{"compound": "Au3Zn", "space_group": "P-6m2", "method": "DFT-PBEsol", "lowest ω_opt(Γ) (< 0 if imaginary) [1/cm]": 41.57, "ρ_ph(300 K) in the ab plane [uOhm cm]": 7.543, "phonon-limited resistivity along the c axis at room temperature [uOhm cm]": 7.557, "electron-phonon coupling strength λ": 0.387, "electronic mean free path ℓ at room temperature [nm]": 14.28}
{"compound": "barium metavanadate", "space_group": "Pbam, #55", "method": "DFT-HSE06", "heat of formation [eV atom⁻¹]": -2.6, "lab value": "BaV2O6 (C222): formation enthalpy -2282 kJ/mol (298 K)"}
{"compound": "SnZrI6", "space_group": "R-3", "method": "PET-OMAD-S (machine-learned potential)", "cell volume per atom [Å³ per atom]": 38}
{"compound": "RhGa2In", "space_group": "I-4m2", "method": "DFT-r2SCAN", "calculated VBM–CBM gap [eV]": 0.0}
{"compound": "CaBiO2Cl", "space_group": "Cmcm, #63", "method": "DFT-r2SCAN", "cell volume per atom [Å³ per atom]": 19}
{"compound": "ZnIn2SiO6", "space_group": "R3, #146", "method": "DFT-r2SCAN", "remark": "without LO-TO splitting", "highest-frequency Γ mode without LO–TO splitting [1/cm]": 712}
{"compound": "LaRh2PtB", "space_group": "P4/mmm, #123", "method": "DFT-PBEsol", "ρ_calc [g/cm³]": 11.80, "average nearest-neighbor distance [Å]": 2.304, "cell parameter a [Å]": 4.280, "c [Å]": 4.230, "mean distance d_avg of the 12 nearest atoms from the La site [Å]": 3.015}
{"compound": "BaAl2S4", "space_group": "I422", "method": "DFT-HSE06", "calculated VBM–CBM gap [eV]": 4.9, "lab value": "BaAl2S4 (cubic, Pa-3): band gap 4.1 eV"}
{"compound": "ZrOTe", "space_group": "P4/nmm, #129", "method": "rev-vdW-DF2", "cell volume per atom [Å³ per atom]": 20}
{"compound": "Ti2Pt2NiCuAl2", "space_group": "P-4m2, #115", "system": "ε_[001] = -1%, uniaxial", "method": "DFT-r2SCAN", "cell volume per atom [Å³ per atom]": 14}
{"compound": "Na3InP2", "space_group": "Ibam", "system": "-3% biaxial strain in the (001) plane", "method": "DFT-r2SCAN", "longest Na–neighbour distance in the first coordination sphere [Å]": 3.523, "strain component in the direction normal to (001) [%]": 2.657}
{"compound": "BiSb3Nb4O16", "space_group": "P1, #1", "method": "DFT-r2SCAN", "static k value": 29}
{"compound": "SnGeAs2", "space_group": "Cm, #8", "method": "HISS", "calculated VBM–CBM gap [eV]": 0.9}
{"compound": "YNiGa2", "space_group": "R-3m, #166", "method": "PET-OMat-S (machine-learned potential)", "bulk modulus K [GPa]": 89}
{"compound": "YTi2Rh3", "space_group": "P4/mmm, #123", "method": "DFT-PBEsol", "lowest ω_opt(Γ) (< 0 if imaginary) [1/cm]": 72.39, "ρ_ph(300 K) in the ab plane [uOhm cm]": 47.18, "phonon-limited resistivity along the c axis at room temperature [uOhm cm]": 108.8, "electron-phonon coupling strength λ": 0.709, "electronic mean free path ℓ at room temperature [nm]": 3.154}
{"compound": "In2PbBi2", "space_group": "C2/m, #12", "method": "DFT-r2SCAN", "lowest ω_opt(Γ) (< 0 if imaginary) [1/cm]": 14.75}
{"compound": "TiPdAl", "space_group": "P63/mmc", "method": "vdW-DF3-opt1", "cell volume per atom [Å³ per atom]": 15}
{"compound": "LaAg2Al3", "space_group": "P6/mmm, #191", "method": "DFT-r2SCAN", "near-Fermi-level density of states (DOS, window half-width ≈ 0.2 eV) [states/eV per atom]": 0.266, "Drude plasma energy ħω_p averaged over directions [eV]": 4.427, "bare in-plane plasma frequency ω_p,ab [eV]": 4.573, "Drude plasma energy ħω_p along the c axis [eV]": 4.119, "orientationally averaged ρλ figure of merit [10⁻¹⁶ Ω m²]": 18.88, "product of resistivity and electron mean free path in the ab plane [10⁻¹⁶ Ω m²]": 17.30}
{"compound": "Rb2NaTlI4", "space_group": "P2/m, #10", "method": "DSH+SOC", "calculated direct band gap [eV]": 5.104}
{"compound": "CdZn2SSe2", "space_group": "Cm", "method": "WC", "remark": "doubtful: it includes the strain energy of another functional's geometry", "heat of formation [eV atom⁻¹]": -0.7}
{"compound": "InSc2AlSb4", "space_group": "R3m, #160", "method": "SevenNet-0 (machine-learned potential)", "bulk modulus K [GPa]": 43}
{"compound": "rubidium tribromide", "space_group": "P-1, #2", "method": "DFT-r2SCAN", "remark": "without LO-TO splitting", "highest-frequency Γ mode without LO–TO splitting [1/cm]": 165}
{"compound": "Re2CoZn", "space_group": "P4mm, #99", "method": "HSEsol", "net spin moment [μB/atom]": 0.5}
{"compound": "TaNbRuN3", "space_group": "Amm2, #38", "method": "PET-OMAD-S (machine-learned potential)", "heat of formation [eV atom⁻¹]": -0.7}
{"compound": "nickel monosilicide", "space_group": "Pmmn, #59", "method": "MN12-SX", "calculated VBM–CBM gap [eV]": 0.0, "lab value": "NiSi (Pnma): band gap 0 eV (a metal, no gap)"}
{"compound": "MgZn4S3Te2", "space_group": "Imm2, #44", "method": "DFT-PBEsol", "remark": "without LO-TO splitting", "highest-frequency Γ mode without LO–TO splitting [1/cm]": 349}
{"compound": "TaNiTi2", "space_group": "P4/mmm", "method": "PET-OMat-S (machine-learned potential)", "bulk modulus K [GPa]": 150}
{"compound": "SnGeS4", "space_group": "I-4", "system": "+1.5% biaxial strain in the (100) plane", "method": "DFT-r2SCAN", "calculated VBM–CBM gap [eV]": 2.6}
{"compound": "In2Te", "space_group": "P-3m1, #164", "method": "WC", "near-Fermi-level density of states (DOS, window half-width ≈ 0.2 eV) [states/eV per atom]": 0.319, "mean Fermi velocity ⟨v_F⟩ [10⁵ m/s]": 7.965}
{"compound": "Ti3Pt2Ga", "space_group": "P4/mmm, #123", "method": "r2SCAN+SOC", "heat of formation [eV atom⁻¹]": -0.8}
{"compound": "InAu2Sb", "space_group": "Pm, #6", "method": "WC", "near-Fermi-level density of states (DOS, window half-width ≈ 0.2 eV) [states/eV per atom]": 0.404, "mean Fermi velocity ⟨v_F⟩ [10⁵ m/s]": 8.967}
{"compound": "Zr2FeZn", "space_group": "P4/mmm, #123", "method": "PET-OMat-S (machine-learned potential)", "VRH shear modulus G [GPa]": 25.20, "Young's modulus E in the Hill approximation [GPa]": 70.29, "elastic stiffness constant C11 [GPa]": 155.8, "elastic stiffness constant C12 [GPa]": 78.85, "elastic stiffness constant C13 [GPa]": 95.66, "elastic stiffness constant C33 [GPa]": 146.4}